Simulation summary

When SnPbGe2 (R3m) is calculated with PET-OMat-S (machine-learned potential) (remark: without LO-TO splitting), the highest optical phonon frequency at Γ is 205 cm^-1.
We ran DFT (PBEsol) on rock-salt InN (#225) (remark: without LO-TO splitting) and found that its highest optical phonon frequency at Γ is 277 cm^-1. As measured, InN (F-43m) has a highest zone-centre phonon of 457 cm⁻¹ (film, Raman scattering).
We ran DFT (PBE) on Cs₂PbSnCl₆ (#123) (remark: without LO-TO splitting) and found that its highest optical phonon frequency at Γ is 225 cm^-1.
When C11b NbSi₂ is calculated with SevenNet-0 (machine-learned potential) (remark: without LO-TO splitting), the highest optical phonon frequency at Γ is 261 cm^-1.
We ran PBE+D3(BJ) on HfSnSSe3 (P3m1) (remark: without LO-TO splitting) and found that its highest optical phonon frequency at Γ is 320 cm^-1.
When Ta2Nb3C2N3 (Amm2) is calculated with SevenNet-0 (machine-learned potential) (remark: without LO-TO splitting), the highest optical phonon frequency at Γ is 597 cm^-1.
When GeSi₃ (#156) (pressurized to 1 GPa) is calculated with DFT (PBEsol) (remark: without LO-TO splitting), the highest optical phonon frequency at Γ is 496 cm^-1. In experiments on Si0.75Ge0.25 (diamond-type random alloy, Fd-3m), the highest zone-centre phonon is 502 cm⁻¹ (film, 300 K, Raman scattering).
We ran PBE+D3(BJ) on Zr₃TiS₄Se₄ (#156) (remark: without LO-TO splitting) and found that its highest optical phonon frequency at Γ is 333 cm^-1.
We ran PET-MAD-S 1.6 (machine-learned potential) on Zn₅Sn (#155) (remark: without LO-TO splitting) and found that its highest optical phonon frequency at Γ is 202 cm^-1.
We ran GFN1-xTB (tight binding) on Sn2Ge5C (P3m1) (remark: without LO-TO splitting) and found that its highest optical phonon frequency at Γ is 617 cm^-1.
When Al₂PAs (#115) (shear strain of +1.5% between the [001] and [110] directions) is calculated with DFT (PBE) (remark: without LO-TO splitting), the highest optical phonon frequency at Γ is 430 cm^-1.
We ran MACE-MPA-0 (machine-learned potential) on B2 AuZn (Pm-3m) (+4.5% shear strain between [001] and [110]) (remark: without LO-TO splitting) and found that its highest optical phonon frequency at Γ is 144 cm^-1.